First-principles data

compound, space group, case, method, remark, result, experimental value
AlPb₂VO₆, Amm2, "Pb_Al⁰ center, 40-atom cell", LDA, "doubtful: the moment doesn't fit the electron count, so bands are partly filled on this k-mesh", calculated largest energy gap near the Fermi level 0.664 eV; calculated E_gap (HOMO-LUMO) 0.000 eV, -
LiH₂N, C2, "V_N⁰ center, 32-atom cell, from the pure elements", PBEsol, -, defect formation enthalpy ΔHf 3.2 eV, -
MgHgSeTe, R3m, "(11-20) surface, 8.9 Å film", PBEsol, -, calculated band-gap energy 1.5 eV, -
MgGeO₃, C2/m, "(100) slab, 21.3 Å film", PBEsol, -, calculated minimum direct energy gap 2.119 eV, "bulk MgGeO3 (Pbca): optical gap 5.68 eV (polycrystal, 295 K, diffuse reflectance)"
NbO₂, I4₁/a, "Ta_Nb center, 1 in 8", r2SCAN, doubtful: it includes the strain energy of another functional's geometry, substitution energy -0.8 eV, -
wurtzite AlAs, P63mc, -, PBE+D3(BJ), -, atomic volume 23 Å3/atom, AlAs (F-43m): volume 22.67 Å³/atom (diffraction)
GeSiN₂O, -, "thin film exposing the (100) face, about 10 Å thick (on the ordered crystal's own axes), with As for the outermost N", PBEsol, -, ⟨dNN⟩ 1.749 angstrom; thickness d from the bottommost to the topmost atom 9.852 angstrom; distance from a substituted site to the nearest host atom in the film 2.237 angstrom, -
Co₃Si₂, P6̄m2, "(112̄0) slab, 5.6 Å film", LDA, -, density of states N(E) averaged over approximately EF ± 0.2 eV 1.135 states/eV per atom; spin polarization near EF -28.16 %; largest atomic spin magnetic moment 0.625 μB, -
Bi2O2Te, I4/mmm, -, LDA, -, calculated band-gap energy 0.0 eV, -
ZnSiN₂, R3m, -, PBE, -, atomic volume 11 Å3/atom, -
MgZn₂Te₃, Pmm2, "Znᵢ⁰ center, 24-atom cell", HSE06@PBE, -, calculated E_gap (HOMO-LUMO) 0.913 eV, -
ordered Ge₁.₅Si₁.₅N₄, R3, "V_N⁰ center (next to 3 Si), 28-atom cell", PBEsol, -, average nearest-neighbor outward relaxation at the defect site -0.006 angstrom; maximum host-atom displacement 0.127 angstrom, -
B1 ZnO, -, -, PBE, -, atomic volume 10 Å3/atom, ZnO (P63mc): volume 11.80 Å³/atom (diffraction)
K₂PtCl₄, P4/mmm, "V_Cl⁰ center, 28-atom cell, from the pure elements", BLYP, -, defect formation enthalpy ΔHf 2.8 eV, -
cubic Mn₃Ga, Fm3̄m, "(110) slab, 4.0 Å film", PBEsol, "not the ground state; doubtful: the cells may be in different spin or electronic states, so their differences needn't come from the stated change", density of states N(E) averaged over approximately EF ± 0.2 eV 0.988 states/eV per atom, -
RuNiAl₄, R3̄m, -, LDA, -, calculated band-gap energy 0.0 eV, -
AgPS₃, C2/m, -, PBE0@PBE, -, calculated band-gap energy 3.2 eV, -
Al₁₂P₉SbAs₂, Cm, -, mBJ, doubtful, conduction-band effective mass 0.37 mₑ, -
zinc-blende CuI, -, "(110) slab, 10.6 Å film", PBEsol, -, IP 4.7 eV, CuI (F-43m): ionisation energy 6 eV (photoemission threshold)
β-Ge₃N₄, P6₃/m, "C_N center (site 1 of 2), 1 in 24", PBEsol, -, net magnetic moment of the simulation cell (spin only) 1 μB; largest atomic spin magnetic moment 0.410 μB, -
ordered Mg₀.₅Cd₀.₂₅Zn₀.₂₅O, P3m1, "(112̄0) slab, 6.6 Å film", PBE0@PBE, -, calculated band-gap energy 4.0 eV, -
TiVGe₄, F222, "(110) slab, 4.2 Å film", PBEsol, -, workfunction 4.5 eV, -
α-cristobalite SiO₂, -, "(001) slab, 8.8 Å film", HSE06, -, IP 9.3 eV, SiO2 (amorphous): ionisation energy 9.4 eV
hcp Ag, P6₃/mmc, "(0001) slab, 14.5 Å film", WC, -, density of states N(E) averaged over approximately EF ± 0.2 eV 0.306 states/eV per atom, -